CoInSi [P2<sub>1</sub>/m], +1% biaxial strain in the (010) plane | PBEsol | volume per atom 15.4 Å³/atom
Ag<sub>5</sub>CdSr [I-4m2] | HSE06 | calculated band gap 0.00 eV
HfSb2 [I4/mcm] | PBEsol (remark: doubtful) | basal-plane ρ<sub>e</sub>-ph at 300 K 59.78 μΩ·cm | 300 K lattice-scattering resistivity along c 53.57 μΩ·cm | electron-phonon coupling constant λ 0.152 | conduction-electron mean free path at 300 K 15.67 nm
Se<sub>2</sub>SnSr [Cm] | r2SCAN-L | conduction-band effective mass 0.23 m_0
GeSi<sub>6</sub>Sn [P-42m], +2.4% biaxial strain in the (001) plane | r²SCAN | lowest q = 0 optical phonon frequency ν<sub>opt</sub> (minus sign if imaginary) 92.05 1/cm
Al<sub>6</sub>Co<sub>4</sub>MoW [I4/mmm] | PBEsol | lowest q = 0 optical phonon frequency ν<sub>opt</sub> (minus sign if imaginary) 109.7 1/cm
BaGa<sub>2</sub>Ni [R-3m] | PBEsol+DMFT | largest persistent d-electron local moment in the paramagnet 0.055 μB | largest equal-time local magnetic moment of any d shell 0.968 μB | quasiparticle mass renormalization 1.085
CdS<sub>2</sub>Sn [C2/m] | PBEsol (remark: without LO-TO splitting) | highest phonon wavenumber at q = 0 (without LO–TO splitting) 241 1/cm
MnTlSn [I4mm] | TASK | net magnetic moment μ 1.43 μB per atom
HfIn<sub>6</sub>Mg<sub>2</sub>Zr<sub>3</sub> [I4mm] | r2SCAN+SOC | volume per atom 22.0 Å³/atom
SiZn<sub>2</sub> [Fm-3m], -1% biaxial strain in the (001) plane | HSE06 | DOS near E<sub>F</sub> (about ±0.2 eV) 0.166 states/eV per atom | average v<sub>F</sub> 10.37 10⁵ m/s | elastic strain energy 1.470 meV/atom | average in-plane normal stress (+ tensile, − compressive) -1.264 GPa
L12 Au<sub>3</sub>Pd [Pm-3m] | LDA+SOC (remark: doubtful) | DOS near E<sub>F</sub> (about ±0.2 eV) 0.355 states/eV per atom | average v<sub>F</sub> 7.603 10⁵ m/s
Ca<sub>2</sub>N<sub>2</sub>Pd [I4/mmm] | r²SCAN | formation enthalpy -0.64 eV/atom
wurtzite BeO, +2% uniaxial strain along [1-100], other dimensions held | CHGNet 0.3.0 (machine-learned potential) | elastic strain energy 1.767 meV/atom | uniaxial normal stress (compression negative) 4.378 GPa
B2Al2NP3 [C2] | vdW-DF3-opt2 | formation enthalpy -0.47 eV/atom
CdI2-type SiS2 [P-3m1], +1% uniaxial strain along [11-20], other dimensions held | rVV10 (remark: without LO-TO splitting) | highest phonon wavenumber at q = 0 (without LO–TO splitting) 537 1/cm [measured: unstrained SiS2 (bulk chain structure of edge-sharing tetrahedra, Ibam): highest zone-centre phonon 630 cm⁻¹ (Raman)]
B<sub>3</sub>N<sub>2</sub>P [C222] | PBEsol | bulk elastic modulus 269 GPa
MgSe<sub>3</sub>TeZn<sub>3</sub> [P3m1] | PBEsol | volume per atom 24.7 Å³/atom
BaIn<sub>4</sub>O<sub>9</sub>Sr<sub>2</sub> [R32] | r²SCAN | conduction-band effective mass 0.31 m_0
O<sub>4</sub>PRb<sub>2</sub>Tl [Imm2] | mBEEF | formation enthalpy -2.20 eV/atom
Cs<sub>3</sub>MoNaO<sub>8</sub>W [P3m1] | PBEsol | formation enthalpy -2.18 eV/atom
Mg3CdTeS3 [R3m], -1% uniaxial strain along [11-20] | r2SCAN50 | calculated direct gap E<sub>g</sub>,dir 4.944 eV
Al<sub>2</sub>Ti<sub>5</sub> [C2/m] | PBEsol | formation enthalpy -0.27 eV/atom
CuGaMg<sub>2</sub>S<sub>4</sub> [I-42m] | DSH | calculated band gap 3.78 eV
LiIn2NbO6 [R3] | PBEsol (remark: without LO-TO splitting) | highest phonon wavenumber at q = 0 (without LO–TO splitting) 719 1/cm
CdSb<sub>2</sub>Sr<sub>2</sub> [Cmc2<sub>1</sub>] | r2SCAN+rVV10 (remark: doubtful: it includes the strain energy of another functional's geometry) | formation enthalpy -1.02 eV/atom
PdPt<sub>7</sub> [Fm-3m] | BLYP (remark: doubtful) | DOS near E<sub>F</sub> (about ±0.2 eV) 1.907 states/eV per atom
Pt<sub>3</sub>Se<sub>2</sub> [R32] | PBEsol | volume per atom 18.5 Å³/atom
As<sub>2</sub>Sn<sub>2</sub>Te<sub>5</sub> [P-3m1], +2% biaxial strain in the (0001) plane | r2SCAN+rVV10 | elastic strain energy 5.776 meV/atom | average in-plane normal stress (+ tensile, − compressive) 1.525 GPa
BaPd<sub>2</sub>SrZn<sub>2</sub> [P-3m1] | PBEsol | ħω_p (directional average) 4.257 eV | in-plane Drude plasma frequency 4.939 eV | free-carrier plasma energy in the c direction 2.362 eV | ρ<sub>0λ</sub> averaged over transport directions 18.77 10⁻¹⁶ Ω m² | (ρλ)_ab 14.29 10⁻¹⁶ Ω m² | ρλ along the c-axis 50.33 10⁻¹⁶ Ω m²
wurtzite GaN [P63mc], +6.75% shear strain between [11-20] and [1-100] | PBEsol | elastic strain energy 17.46 meV/atom | σ<sub>shear</sub> 7.279 GPa
NbPd<sub>8</sub>Pt<sub>2</sub>Ta [C2/m] | CHGNet 0.3.0 (machine-learned potential) (remark: without LO-TO splitting) | highest phonon wavenumber at q = 0 (without LO–TO splitting) 147 1/cm